Computed values

We ran optB88-vdW on rhombohedral copper antimony ditelluride (CuSbTe2) (R3m) and found that its cell volume per atom is 33.2 Å³ per atom.

We ran SevenNet-0 (machine-learned potential) on rhombohedral octalithium plumbate (Li8PbO6) (R-3) and found that its cell volume per atom is 9.6 Å³ per atom. Measurements on Li8PbO6 (R-3) find a volume of 9.24 Å³/atom (diffraction).

We ran PBE on tetragonal strontium tin niobium oxide Sr2SnNbO6 (P4/mmm) and found that its cell volume per atom is 13.9 Å³ per atom.

We ran PET-OMat-S (machine-learned potential) on tetragonal intermetallic RuNiAl2 (P4/mmm) and found that its cell volume per atom is 12.9 Å³ per atom.

We ran r²SCAN on orthorhombic intermetallic Na9Ga4 (Cmcm) (+1% biaxial strain in the (001) plane) and found that its cell volume per atom is 26.3 Å³ per atom.

We ran PBEsol on hexagonal niobium carbide (NbC) (P-6m2) and found that its cell volume per atom is 11.3 Å³ per atom. Measurements on NbC (Fm-3m) find a volume of 11.16 Å³/atom (diffraction).

We ran MACE-MPA-0 (machine-learned potential) on rhombohedral intermetallic TaMo (R-3m) and found that its cell volume per atom is 17.1 Å³ per atom.

We ran PBE on cubic calcium zirconate (Pm-3m) and found that its cell volume per atom is 14.2 Å³ per atom. In experiments on it, the volume is 12.99 Å³/atom (diffraction).

We ran PBEsol on tetragonal intermetallic MoCrAl (I4mm) and found that its cell volume per atom is 13.8 Å³ per atom.

We ran PBE on trigonal intermetallic PdAuSn2 (P-3m1) (+2% uniaxial strain along [0001]) and found that its cell volume per atom is 22.1 Å³ per atom.

When trigonal cesium palladium carbide Cs2PdC2 (P-3m1) (at 0.5 GPa) is calculated with PBE, the cell volume per atom is 29.6 Å³ per atom. In experiments on Cs2PdC2 (P-3m1) at ambient pressure, the volume is 29.02 Å³/atom (diffraction).

We ran PET-OMat-S (machine-learned potential) on In4Al2As3Sb3 (P3m1) (+0.8% uniaxial strain along [11-20]) and found that its cell volume per atom is 31.0 Å³ per atom.